Simulation summary

| formula | space group | case | theory | result | experiment |
|---|---|---|---|---|---|
| AgSn2As3 | Cc | Al substitutional on Sn (Al_Sn) (site 2 of 2), 1-in-12 replacement | r2SCAN+rVV10 | computed gap between the highest occupied and lowest unoccupied levels 0.000 eV | - |
| Mo3B2 | P4/mbm | Zn substitutional on Mo (Zn_Mo) (6-fold site), 1-in-18 replacement | PBEsol | DOS near EF (about ±0.4 eV) 0.488 states/eV per atom | - |
| FeCo2Al3(1 0 1) surface | P4/mmm | 10.7 Å slab | PBEsol | computed bandgap energy 0.00 eV | - |
| InAl5As6 | P-4m2 | C substitutional on As (C_As) (site 2 of 3), 1-in-12 replacement | r2SCAN | unit cell dimension a 4.005 angstrom; unit cell dimension c 16.84 angstrom; doped-site bond distance d_avg, averaged over the 4 nearest neighbours 2.005 angstrom; relative change in mean atomic volume -5.089 % | - |
| KGa3 | F222 | neutral Ga vacancy (V_Ga) (4-fold site), 24-atom supercell, K-rich conditions | PBEsol | E_form 1.11 eV | - |
| post-perovskite MgGeO3 | Cmcm | Ta substitutional on Mg (Ta_Mg), 1-in-6 replacement | r2SCAN | computed max. energy gap near EF 0.593 eV; computed gap between the highest occupied and lowest unoccupied levels 0.233 eV | undoped MgGeO3 (Pbca): optical gap = 5.68 eV (polycrystal, 295 K, diffuse reflectance) |
| Ca3MgIn12 | P4/mmm | neutral In vacancy (V_In) (site 3 of 5), 32 atoms/cell | HSEsol | DOS near EF (about ±0.4 eV) 0.414 states/eV per atom | - |
| Ca2Zn2AsPH2 | Cm | - | PET-OMat-S (machine-learned potential) | polycrystalline shear wave velocity 3.284 km/s; Debye characteristic temperature from elastic data 415.7 K | - |